crystal	symmetry	case	theory	remark	result	measured
BiSbSe2Te	-	freestanding sheet, bilayer, parallel stacking, Se over Bi	PBEsol+D3(BJ)	-	ionization potential 5.15 eV	-
rhombohedral YAlO3	R-3c	-	BLYP	-	E_f -3.50 eV/atom	YAlO3 (perovskite, Pnma): formation enthalpy = -1813.4 kJ/mol (298 K)
NbWSe2S2	P3m1	4 + 4 superlattice	PBE+D3(BJ)	-	ρ 7.212 g/cm^3; mean distance to the closest neighbouring atom 2.499 Å; lattice parameter a 3.281 Å; length of lattice vector c 24.64 Å; mean nearest-neighbour (NN) distance of sulfur for a coordination number of 3 2.448 Å; mean nearest-neighbour (NN) distance of selenium for a coordination number of 3 2.550 Å	-
alpha-BiFeO3	-	-	DFT (PBE)	not the ground state	DOS near E_F (about ±0.4 eV) 0.548 states/eV per atom; near-E_F spin polarization -48.66 %; max. atomic spin moment m_s 3.371 μ_B	ordered moment = 4.11 μB (rhombohedrally distorted perovskite, single crystal, for Fe)